PBEsol run on Fe [Fm-3m, cubic] (remark: doubtful) finished: bulk modulus = 321 GPa; vs experiment: Fe (Im-3m): bulk modulus 170 GPa (isothermal)
PET-MAD-S 1.6 (machine-learned potential) run on HfSi5N8 [I-4] (remark: doubtful: the cell is unstable against strain in DFT) finished: bulk modulus = 239 GPa
PET-OMat-S (machine-learned potential) run on InVO3 [Pnma, orthorhombic] finished: bulk modulus = 175 GPa
SevenNet-l3i5+D3(BJ) (machine-learned potential) run on SnGeSb4Te8 [P1, triclinic] finished: bulk modulus = 33 GPa
PET-MAD-S 1.6+D3(BJ) (machine-learned potential) run on In2PSb [R3m, rhombohedral] finished: bulk modulus = 54 GPa
PET-OMat-S (machine-learned potential) run on Cu2GaVSe4 [I-4] finished: bulk modulus = 62 GPa
PBEsol run on zinc-blende ZnS [F-43m] finished: bulk modulus = 80 GPa; vs experiment: bulk modulus 76.9 GPa (zincblende, experimental value quoted from literature)
r2SCAN run on CsCl-type RuAl finished: bulk modulus = 224 GPa; vs experiment: bulk modulus 208 GPa